First-principles data

| compound | symmetry | system | experimental value | method | remark | result |
|---|---|---|---|---|---|---|
| Sr2Ta2O7 | Cmc21 | electrons | - | r2SCAN + spin-orbit coupling | - | absolute Seebeck coefficient S(T = 900 K) at doping level N = 1e+18 cm⁻³ -653 uV/K; absolute Seebeck coefficient S(T = 900 K) at doping level N = 1e+19 cm⁻³ -455 uV/K; absolute Seebeck coefficient S(T = 900 K) at doping level N = 1e+20 cm⁻³ -263 uV/K; absolute Seebeck coefficient S(T = 900 K) at doping level N = 1e+21 cm⁻³ -117 uV/K |
| SnPO3F | P21/c | holes | - | HSE06 + spin-orbit coupling | - | absolute Seebeck coefficient S(T = 900 K) at doping level N = 1e+18 cm⁻³ 729 uV/K; absolute Seebeck coefficient S(T = 900 K) at doping level N = 1e+19 cm⁻³ 530 uV/K; absolute Seebeck coefficient S(T = 900 K) at doping level N = 1e+20 cm⁻³ 334 uV/K; absolute Seebeck coefficient S(T = 900 K) at doping level N = 1e+21 cm⁻³ 148 uV/K |
| tetragonal silver titanium selenide (Ag4TiSe4) | I-42m | - | - | r2SCAN+rVV10 | has imaginary modes | min. phonon freq. (imag. as negative) -22 cm-1; largest phonon frequency in the Brillouin zone 317 cm-1; maximum longitudinal phonon frequency at the Gamma point 315 cm-1 |
| tetragonal Ba4As2O | I4mm | - | - | r2SCAN+rVV10 | has imaginary modes | min. phonon freq. (imag. as negative) -14 cm-1; largest phonon frequency in the Brillouin zone 391 cm-1; maximum longitudinal phonon frequency at the Gamma point 302 cm-1 |
| trigonal Ge2Sb2S5 | P-3m1 | electrons in the conduction band | - | HSE06 + spin-orbit coupling | - | absolute Seebeck coefficient S(T = 900 K) at doping level N = 1e+18 cm⁻³ -64 uV/K; absolute Seebeck coefficient S(T = 900 K) at doping level N = 1e+19 cm⁻³ -68 uV/K; absolute Seebeck coefficient S(T = 900 K) at doping level N = 1e+20 cm⁻³ -101 uV/K; absolute Seebeck coefficient S(T = 900 K) at doping level N = 1e+21 cm⁻³ -85 uV/K |
| hexagonal cobalt carbodiimide | P63/mmc | - | volume 10.49 Å³/atom (293 K, diffraction) | DFT (r2SCAN) | - | average volume per atom 10.2 Å³/atom |
| monoclinic cobalt(II) tetrafluoroborate | C2/c | - | - | r2SCAN+U+rVV10 | - | ΔEf -2.81 eV per atom |
| orthorhombic potassium lithium aluminum phosphide (K2LiAlP2) | Ibam | 300 K | - | DFT (r2SCAN) | - | median vg of heat-carrying phonons along the direction of lowest κ 1.8 km/s; median lifetime of heat-carrying phonons along the direction of lowest thermal conductivity 14 ps |
| normal spinel magnesium orthostannate | Fd-3m | 600 K | - | DFT (r2SCAN) | - | frequency at which the normalised accumulated lattice thermal conductivity for 100 nm crystallites reaches 50% 106 cm-1; frequency at which the normalised accumulated lattice thermal conductivity for 100 nm crystallites reaches 90% 305 cm-1 |
| orthorhombic bismuth vanadium oxide (BiV3O9) | C2221 | - | - | DFT (r2SCAN) | - | formation energy relative to the convex hull 45 meV atom⁻¹; cohesive energy 5.49 eV per atom; ρ 4.22 g cm⁻³; SOC-corrected formation energy -2.222 eV per atom |
| CuAlGeTe4 | I-4 | - | - | r2SCAN and r2SCAN+rVV10 | signs depend on the cell's orientation | ionic contribution to the Pockels coefficient r63 0.81 pm/V; ionic contribution to the Pockels coefficient r41 0.56 pm/V; ionic contribution to the Pockels coefficient r51 1.32 pm/V; ionic contribution to the Pockels coefficient r13 0.11 pm/V |
| Na6ZnSn2 | C2/m | - | - | DFT (r2SCAN) | - | vib. free energy (50 K) 20 meV atom⁻¹; vib. free energy (100 K) 13 meV atom⁻¹; vib. free energy (200 K) -15 meV atom⁻¹; vib. free energy (298 K) -55 meV atom⁻¹; vib. free energy (600 K) -221 meV atom⁻¹; vib. free energy (1000 K) -501 meV atom⁻¹ |
| triclinic palladium chromium fluoride (PdCrF6) | P-1 | - | - | r2SCAN+U | - | average self-force constant of Pd 438 N/m; average self-force constant of Cr 412 N/m; average self-force constant of F 136 N/m |
| rhombohedral calcium platinum oxide (Ca4PtO6) | R-3c | 600 K | - | DFT (r2SCAN) | - | 50% quantile of the κL-weighted phonon frequency distribution 76 cm-1; 90% quantile of the κL-weighted phonon frequency distribution 288 cm-1 |
| Sr2GeS8O28 | P21/c | - | - | DFT (r2SCAN) | - | optical dielectric constant 2.34; vibrational part of the static dielectric constant 2.82; refractive index n 1.53; optical anisotropy Δn 0.020; normal-incidence reflectivity from ε∞ 0.044; electronic polarizability 41.4 Å³ per formula unit |
| CuAuIn2S4 | Fmm2 | at 300 K | - | DFT (r2SCAN) | - | intragranular κ_lat along the a axis (grain size 100 nm) 3.2 W/m-K; intragrain lattice thermal conductivity along b for a grain size of 100 nm 1.4 W/m-K; lattice thermal conductivity along the c axis within a single 100 nm grain 0.96 W/m-K |
| trigonal potassium palladium carbide (K2PdC2) | P-3m1 | holes in the valence band | - | r2SCAN + spin-orbit coupling | - | absolute Seebeck coefficient S(T = 600 K) at doping level N = 1e+18 cm⁻³ 773 uV/K; absolute Seebeck coefficient S(T = 600 K) at doping level N = 1e+19 cm⁻³ 575 uV/K; absolute Seebeck coefficient S(T = 600 K) at doping level N = 1e+20 cm⁻³ 376 uV/K; absolute Seebeck coefficient S(T = 600 K) at doping level N = 1e+21 cm⁻³ 178 uV/K |
| rhombohedral ZnAlPSe | R3m | 600 K | - | DFT (r2SCAN) | - | intragranular κ_lat along the a axis (grain size 100 nm) 7.5 W/m-K; intragrain lattice thermal conductivity along b for a grain size of 100 nm 7.5 W/m-K; lattice thermal conductivity along the c axis within a single 100 nm grain 4.1 W/m-K |
| hexagonal chromium tin oxide (CrSnO2) | P63/mmc | - | - | r2SCAN+U | - | average self-force constant of Cr 329 N/m; average self-force constant of Sn 106 N/m; average self-force constant of O 187 N/m |
| hcp Ni | P63/mmc | - | - | DFT (r2SCAN) | - | Raman shift Δν̃ of the most intense peak 110 cm-1 |
| pyrochlore yttrium dititanate | - | electrons in the conduction band | - | HSE06 + spin-orbit coupling | - | absolute Seebeck coefficient S(T = 600 K) at doping level N = 1e+18 cm⁻³ -693 uV/K; absolute Seebeck coefficient S(T = 600 K) at doping level N = 1e+19 cm⁻³ -495 uV/K; absolute Seebeck coefficient S(T = 600 K) at doping level N = 1e+20 cm⁻³ -305 uV/K; absolute Seebeck coefficient S(T = 600 K) at doping level N = 1e+21 cm⁻³ -159 uV/K |
| rhombohedral yttrium rhodium fluoride (YRhF6) | R-3 | 300 K | - | DFT (r2SCAN) | - | intragranular κ_lat along the a axis (grain size 100 nm) 1.9 W/m-K; intragrain lattice thermal conductivity along b for a grain size of 100 nm 1.9 W/m-K; lattice thermal conductivity along the c axis within a single 100 nm grain 2.8 W/m-K |
| orthorhombic potassium pentafluoroantimonate(III) | Cmcm | electrons in the conduction band | - | HSE06 + spin-orbit coupling | - | absolute Seebeck coefficient S(T = 300 K) at doping level N = 1e+18 cm⁻³ -565 uV/K; absolute Seebeck coefficient S(T = 300 K) at doping level N = 1e+19 cm⁻³ -368 uV/K; absolute Seebeck coefficient S(T = 300 K) at doping level N = 1e+20 cm⁻³ -181 uV/K; absolute Seebeck coefficient S(T = 300 K) at doping level N = 1e+21 cm⁻³ -66 uV/K |
| rhombohedral zinc manganese fluoride (ZnMnF6) | R-3 | - | - | r2SCAN+U | - | largest phonon frequency in the Brillouin zone 717 cm-1; maximum longitudinal phonon frequency at the Gamma point 702 cm-1; centroid of the phonon DOS 315 cm-1; Debye temperature from the mean phonon frequency 605 K; maximum phonon gap width Δω_max 112 cm-1; zero-point vibrational energy (ZPVE) 58.6 meV atom⁻¹ |
| SrRh2(SeO3)4 | P2/m | electrons | - | r2SCAN + spin-orbit coupling | - | absolute Seebeck coefficient S(T = 300 K) at doping level N = 1e+18 cm⁻³ -691 uV/K; absolute Seebeck coefficient S(T = 300 K) at doping level N = 1e+19 cm⁻³ -493 uV/K; absolute Seebeck coefficient S(T = 300 K) at doping level N = 1e+20 cm⁻³ -300 uV/K; absolute Seebeck coefficient S(T = 300 K) at doping level N = 1e+21 cm⁻³ -125 uV/K |
| hexagonal Ba3Ta6Si4O26 | P-62m | - | - | DFT (r2SCAN) | without LO-TO splitting | highest Γ-point phonon frequency 1196 cm-1 |
| tetragonal mercury cadmium telluride (HgCdTe2) | I-42d | holes in the valence band | - | r2SCAN + spin-orbit coupling | The undoped crystal's own electrons and holes change the coefficient by 10 μV/K or more up to 10¹⁸ per cm³ at 300 K, up to 10¹⁹ at 600 K and up to 10¹⁹ at 900 K, and the second set's often at heavier doping and lower temperature too. Those values, of which some even have their sign reversed, hang on the gap, and on giving electrons and holes the same relaxation time. r2SCAN usually makes a gap too narrow. HSE06 gives these bands a gap of 0.48 eV | (S²σ/τ)_max at T = 300 K 4.8 ×10¹⁰ W/(m K² s); (S²σ/τ)_max at T = 600 K 14 ×10¹⁰ W/(m K² s); (S²σ/τ)_max at T = 900 K 29 ×10¹⁰ W/(m K² s) |
| manganoblödite (Na2Mn(SO4)2·4H2O) | - | - | - | hybrid DFT (HSE06) | - | optical dielectric constant 2.25; refractive index n 1.50; optical anisotropy Δn 0.007; normal-incidence reflectivity from ε∞ 0.040; electronic polarizability 17.7 Å³ per formula unit |
| orthorhombic Ag2SiTe3 | Cmc21 | 300 K | - | r2SCAN+rVV10 | - | median mean free path of heat carriers 27 nm; median group velocity of heat-carrying phonons 1.4 km/s; κ-weighted median phonon relaxation time 21 ps |
| BaCu2GeSeS3 | P1 | - | - | r2SCAN + spin-orbit coupling | The undoped crystal's own electrons and holes change the coefficient by 10 μV/K or more up to 10¹⁸ per cm³ at 900 K, and the second set's often at heavier doping and lower temperature too. Those values hang on the gap, and on giving electrons and holes the same relaxation time. r2SCAN usually makes a gap too narrow. HSE06 gives these bands a gap of 1.60 eV | intrinsic Seebeck coefficient at 600 K -166 uV/K; intrinsic Seebeck coefficient at 900 K -126 uV/K |
| monoclinic yttrium titanium oxide (YTiO3) | Cc | - | YTiO3 (Pnma): highest zone-centre phonon 650 cm⁻¹ (single crystal, 80 K, polarized Raman scattering) | r2SCAN+U | without LO-TO splitting | highest Γ-point phonon frequency 730 cm-1 |
| monoclinic TeSe2 | C2 | - | - | DFT (r2SCAN) | - | powder SHG coefficient 244 pm/V; largest nonlinear optical coefficient d with fundamental and second harmonic polarised in the same direction 384 pm/V; nonlinear optical Miller delta δM 0.074 pm/V |